Calculated properties

When the (100) surface of BaTe3 (P-421m) (4.0 Å film) is calculated with PET-MAD-S 1.6 (machine-learned potential), the E_surf is 0.35 J/m².
When TiWAl4 (Amm2) is calculated with EAM (force field), the mean atomic volume is 17.0 Å3/atom.
We ran DFT (PBEsol) on Be2MnCo (Fm-3m) and found that its density of states within about 0.4 eV of the Fermi energy is 0.447 states/eV per atom, its degree of spin polarisation around E_F is -31.25 % and its maximum local spin moment is 2.604 μB.
When the (100) orthorhombic Nb3O8Ta surface (Cmmm) (slab thickness = 10.4 Å) is calculated with DFT (PBEsol), the average nearest-neighbor distance is 1.953 angstrom, the film thickness (nucleus to nucleus) is 9.632 angstrom and the closest atom–atom distance is 1.859 angstrom.
We ran DFT (PBEsol) on a neutral K vacancy in KCu4Se3 (P4/mmm) (32-atom cell) and found that its density of states within about 0.4 eV of the Fermi energy is 0.520 states/eV per atom.
When a Nb-for-Ti substitution in orthorhombic O4TiZr (Pmma) (doped with 25% niobium) is calculated with DFT (PBE), the calculated largest energy gap near the Fermi level is 2.209 eV and the calculated gap between the highest occupied and lowest unoccupied levels is 0.000 eV. As measured, undoped O4TiZr (alloy, Pbcn) has a band gap of 3.65 eV (diffuse reflectance at room temperature).
We ran DFT (PBE) on the (010) orthorhombic Ge2RbRu2 surface (Fddd) (slab thickness = 5.3 Å) and found that its workfunction is 3.03 eV.
We ran PET-OMat-S (machine-learned potential) on trigonal Ni2RuSi6 (P-3m1) and found that its second-order elastic constant C44 is 32.66 GPa, its ν_VRH is 0.403, its speed of sound (longitudinal, polycrystalline) is 6.160 km s⁻¹, its v_t (polycrystal) is 2.482 km s⁻¹ and its elastic Debye temperature θ_D is 347.4 K.
When a neutral missing N atom (next to 3 In and 3 Sc) in rhombohedral InN2Sc (R-3m) (pure-element reservoirs, 32-atom supercell) is calculated with PET-MAD-S 1.6 (machine-learned potential), the energy of formation is 2.57 eV.
When orthorhombic Ru2Si3WZr3 (Amm2) is calculated with DFT (PBE) (remark: doubtful: it includes the strain energy of another functional's geometry), the enthalpy of formation is -0.83 eV atom⁻¹.
We ran DFT (PBEsol) on CaMg2WO6 (P21/c) and found that its mean atomic volume is 11.5 Å3/atom.
We ran DFT (PBE) on a neutral N vacancy (site 6 of 8) in GeSi5N8 (Pm) (28-atom cell) and found that its mean outward displacement of first-shell atoms from the defect site is -0.086 angstrom and its max. displacement of host atoms is 0.187 angstrom.
When a neutral Al-on-Sb antisite (next to 3 Al and 1 Ga) in Ga2Al3As3Sb2 (P1) (30-atom cell) is calculated with PBE+D3 (remark: doubtful), the net spin magnetization integrated over the cell is 0.166 μB and the maximum local spin moment is 0.050 μB.
We ran DFT (PBE) on As substituting for Se in BaMgSe2 (R-3m) (1 in 14) and found that its substitution energy E_sub is 2.48 eV.
When cubic Cl6Cs2Pt (Fm-3m) is calculated with HSE06@PBE, the calculated energy band gap is 3.45 eV. In the lab, Cl6Cs2Pt (Fm-3m) shows an optical gap of 2.16 eV (powder).
We ran DFT (PBE) on Zr4C3N (Pm-3m) and found that its mean atomic volume is 12.8 Å3/atom.
When the (11-20) surface of AuCuSn2 (P-6m2) (8.5 Å film) is calculated with DFT (PBEsol), the average nearest-neighbor distance is 2.616 angstrom, the film thickness (nucleus to nucleus) is 6.523 angstrom and the closest atom–atom distance is 2.434 angstrom.
We ran DFT (PBEsol) on tetragonal Ge3PtSr (I4mm) and found that its density of states within about 0.2 eV of the Fermi energy is 0.320 states/eV per atom.
We ran HSEsol on the (100) monoclinic MgO5Zn4 surface (C2/m) (slab thickness = 17.4 Å) and found that its calculated energy band gap is 1.17 eV. When Mg0.2Zn0.8O (wurtzite, P63mc) is measured, the band gap is 3.58 eV (film, 300 K, UV-Vis transmittance and reflectance).
When a nanosheet of orthorhombic OSn (Pmn21) (2 ML) is calculated with optB88-vdW, the ionisation energy is 5.39 eV. In experiments on OSn (P4/nmm), the ionisation energy is 4.65 eV (film, p-type, measured in air, photoelectron spectroscopy in air).
When a (100) film of WMoSi4 (about 8 Å thick ({001} on the underlying tetragonal axes), with As for the outermost Si) is calculated with DFT (PBEsol), the workfunction is 4.79 eV.
We ran DFT (PBE) on the (110) surface of HfTaNbC3 (I4mm) (9.1 Å film) and found that its workfunction is 3.49 eV.
We ran DFT (PBEsol) on the (100) tetragonal GeSc2Te4 surface (I-4m2) (slab thickness = 8.9 Å) and found that its conduction band minimum below the vacuum level is 4.24 eV.
When a thin (100)-oriented layer of As2CaPd2 (approximately 9 Å thick, indexed in the ordered unit cell, with Ge on the outermost As sites) is calculated with DFT (PBE) (remark: doubtful), the density of states within about 0.2 eV of the Fermi energy is 0.560 states/eV per atom.
We ran rev-vdW-DF2 on a S-for-Te substitution in 2H-MoTe2 (P63/mmc) (1 in every 16 substituted) and found that its length of lattice vector a is 3.508 angstrom, its c-axis length is 14.06 angstrom, its average of the 3 shortest interatomic distances from the doping site is 2.428 angstrom and its change in cell volume per atom is -1.480 %.
When PbSnS2 (R-3m) is calculated with DFT (PBE), the length of lattice vector a is 4.185 angstrom and the c-axis length is 20.51 angstrom.
We ran DFT (PBE) on the (010) orthorhombic Al2GaSb3 surface (Imm2) (slab thickness = 19.8 Å) and found that its E_surf is 0.57 J/m².
When the (100) monoclinic AlNi surface (C2/m) (slab thickness = 21.4 Å) is calculated with DFT (PBEsol), the density of states within about 0.2 eV of the Fermi energy is 0.561 states/eV per atom.
We ran r²SCAN+D3(BJ) on the (010) beta-Ga2Se3 surface (slab thickness = 6.0 Å) and found that its calculated energy band gap is 1.78 eV. Measurements on bulk Ga2Se3 (β, Cc) find a band gap of 1.98 eV (300 K, indirect, optical absorption).
We ran DFT (PBEsol) on a neutral missing Sn atom (10-fold site) in hexagonal Pt2Sn3 (P63/mmc) (30 atoms/cell) (remark: doubtful) and found that its density of states within about 0.4 eV of the Fermi energy is 0.360 states/eV per atom.
When tetragonal SeTe (P4/mmm) is calculated with r2SCAN meta-GGA, the density of states within about 0.4 eV of the Fermi energy is 0.603 states/eV per atom.
When a neutral missing Mg atom in tetragonal AlLa6Mg (P4/mmm) (pure-element reservoirs, 32-atom supercell) is calculated with DFT (PBEsol), the energy of formation is 1.70 eV.